DFT results

Pb4Se2STe (#8) (+1% uniaxial strain parallel to [001]) was studied in DFT-PBEsol (remark: without LO-TO splitting), where its highest zone-center phonon frequency equals 172 cm⁻¹. Within DFT (r2SCAN), ScAu4 (I4/m) (+1.6% uniaxial strain along [110]) (remark: without LO-TO splitting) is found to have a highest zone-center phonon frequency of 215 cm⁻¹. Within PET-OMAD-S (machine-learned potential), chalcopyrite AlCuS2 (+3% (110) biaxial strain) (remark: without LO-TO splitting) is found to have a highest zone-center phonon frequency of 412 cm⁻¹. Measurements on unstrained AlCuS2 (I-42d) find a highest zone-centre phonon of 446 cm⁻¹ (single crystal, 300 K, Raman scattering). PtIrScMg (#216) was studied in PET-MAD-S 1.6 (machine-learned potential) (remark: without LO-TO splitting), where its highest zone-center phonon frequency equals 307 cm⁻¹. Within PET-MAD-S 1.6 (machine-learned potential), Sn2SiGe5 (Cm) (+3% biaxial strain in the (001) plane, other dimensions held) (remark: without LO-TO splitting) is found to have a highest zone-center phonon frequency of 349 cm⁻¹. Within DFT-PBEsol, PbCoF6 (#148) (remark: without LO-TO splitting) is found to have a highest zone-center phonon frequency of 430 cm⁻¹. Al4In2P3As3 (#156) (-1% (0001) biaxial strain) was studied in DFT (r2SCAN) (remark: without LO-TO splitting), where its highest zone-center phonon frequency equals 463 cm⁻¹. Within DFT-PBEsol, Ag8TiSc (#83) (remark: without LO-TO splitting) is found to have a highest zone-center phonon frequency of 223 cm⁻¹. Hg2Cd4STe5 (#156) (-1% (0001) biaxial strain) was studied in DFT (r2SCAN) (remark: without LO-TO splitting), where its highest zone-center phonon frequency equals 262 cm⁻¹. Sc2Sr2O5 (#12) was studied in SevenNet-0 (machine-learned potential) (remark: without LO-TO splitting), where its highest zone-center phonon frequency equals 587 cm⁻¹. Within DFT-PBEsol, InZn2Hf3 (#123) (uniaxially strained by +1% along [001], zero transverse strain) (remark: without LO-TO splitting) is found to have a highest zone-center phonon frequency of 185 cm⁻¹. Mn3FeAl4 (P4/mmm) (+1.5% biaxial strain in the (110) plane) was studied in SevenNet-0 (machine-learned potential) (remark: without LO-TO splitting), where its highest zone-center phonon frequency equals 293 cm⁻¹. D022 Pt3V ((100) biaxial strain, ε∥ = +3%, ε⊥ = 0) was studied in DFT (r2SCAN) (remark: without LO-TO splitting), where its highest zone-center phonon frequency equals 160 cm⁻¹. F (P63/m) (at 4 GPa) was studied in rVV10 (remark: without LO-TO splitting), where its highest zone-center phonon frequency equals 942 cm⁻¹. HgMgO2 (#166) (+2% uniaxial strain parallel to [1-100]) was studied in DFT-PBEsol (remark: without LO-TO splitting), where its highest zone-center phonon frequency equals 662 cm⁻¹. GaAlCuS3Br (#8) ([001], [010] shear strain component = +1.5%) was studied in DFT-PBEsol (remark: without LO-TO splitting), where its highest zone-center phonon frequency equals 449 cm⁻¹. BiYO4 (#141) was studied in MACE-MPA-0 (machine-learned potential) (remark: without LO-TO splitting), where its highest zone-center phonon frequency equals 600 cm⁻¹. Within SevenNet-l3i5+D3(BJ) (machine-learned potential), PtZrO4 (#109) (remark: without LO-TO splitting) is found to have a highest zone-center phonon frequency of 749 cm⁻¹. Within DFT (r2SCAN), RhW (#51) ((010) biaxial strain, ε∥ = +2.4%, ε⊥ = 0) (remark: without LO-TO splitting) is found to have a highest zone-center phonon frequency of 188 cm⁻¹. SnCsFBr2 (#11) (pressure: 6 GPa) was studied in MACE-MPA-0 (machine-learned potential) (remark: without LO-TO splitting), where its highest zone-center phonon frequency equals 426 cm⁻¹. Within DFT (LDA), cubic TiC (uniaxially strained by +1.5% along [110], zero transverse strain) (remark: without LO-TO splitting) is found to have a highest zone-center phonon frequency of 551 cm⁻¹. HgO (R3m) was studied in DFT (r2SCAN) (remark: without LO-TO splitting), where its highest zone-center phonon frequency equals 290 cm⁻¹. Al2FeMn (#123) (+1% (100) biaxial strain) was studied in MACE-MPA-0 (machine-learned potential) (remark: without LO-TO splitting), where its highest zone-center phonon frequency equals 310 cm⁻¹. Within r2SCAN+D3(BJ)-ATM, Cs5F4Cl (#12) (remark: without LO-TO splitting) is found to have a highest zone-center phonon frequency of 204 cm⁻¹.